| Formula | Space group | Functional | B0 [GPa] | lab value |
|---|---|---|---|---|
| LaTi2PdIr | No. 107 | PBEsol | 126 | - |
| IrNiGe4 | No. 123 | MACE-MPA-0 (machine-learned potential) | 125 | - |
| Cs2SrSnCl6 | Fm-3m | PET-MAD-S 1.6 (machine-learned potential) | 23 | - |
| Mg3BeP2N6 | No. 1 | r²SCAN | 179 | - |
| Ag2ZnGeTe4 | No. 82 | MACE-MPA-0 (machine-learned potential) | 36 | - |
| BaCaLa2Rh | No. 123 | optB88-vdW | 39 | - |
| Al8Ge | No. 139 | PBEsol | 80 | - |
| Li3TaSe3S | No. 8 | PBEsol | 27 | - |
| In5As2Sb3 | No. 119 | PBEsol | 47 | - |
| CaHf2Ir2 | No. 139 | PBEsol | 132 | - |
| NaMgIrH6 | No. 216 | MACE-MPA-0 (machine-learned potential) | 62 | - |
| WMoPt4 | No. 123 | SevenNet-l3i5 (machine-learned potential) | 259 | - |
| Cd8S5Te3 | No. 156 | PBEsol | 51 | - |
| MgCd3Hg2S6 | P3m1 | PET-OMAD-S (machine-learned potential) | 59 | - |
| Co3RhAs4 | No. 6 | PBEsol | 179 | - |
| RhAlBr6 | No. 5 | rVV10 | 23 | - |
| HfPd2Mn | No. 139 | PET-OMat-S (machine-learned potential) | 106 | - |
| ScRhIr2 | No. 123 | optB88-vdW | 228 | - |
| HfPd2Cu | I4/mmm | PET-OMat-S (machine-learned potential) | 163 | - |
| Na2BaS2 | No. 164 | PET-MAD-S 1.6 (machine-learned potential) | 38 | - |
| MnCo | P-6m2 | r²SCAN | 303 | - |
| ScVO4 | P2/c | PET-OMAD-S (machine-learned potential) | 160 | ScVO4 (zircon, I41/amd): bulk modulus = 178 GPa (300 K, high-pressure powder XRD) |
| Rh2PdZn3 | P4/mmm | PET-OMat-S (machine-learned potential) | 157 | - |
| KCdSbBr6 | P312 | PBEsol | 12 | - |
| HgCd5Se2Te4 | No. 156 | PBEsol | 44 | - |
| Fe2CoMn2Ni | No. 99 | MACE-MPA-0 (machine-learned potential) | 165 | - |
| Cs3KTe2 | No. 115 | PET-OMAD-S (machine-learned potential) | 11 | - |
| CsNa2BiBr6 | No. 146 | PET-MAD-S 1.6 (machine-learned potential) | 14 | - |
| Zr3ZnAl2 | P4/mmm | PBEsol | 110 | - |
| Cd4HgZnS6 | P3m1 | PBEsol | 63 | - |
| Cs2Y2MgCdSe6 | Amm2 | PBEsol | 24 | - |
| Bi2STeCl2 | P3m1 | PET-MAD-S 1.6+D3(BJ) (machine-learned potential) | 24 | - |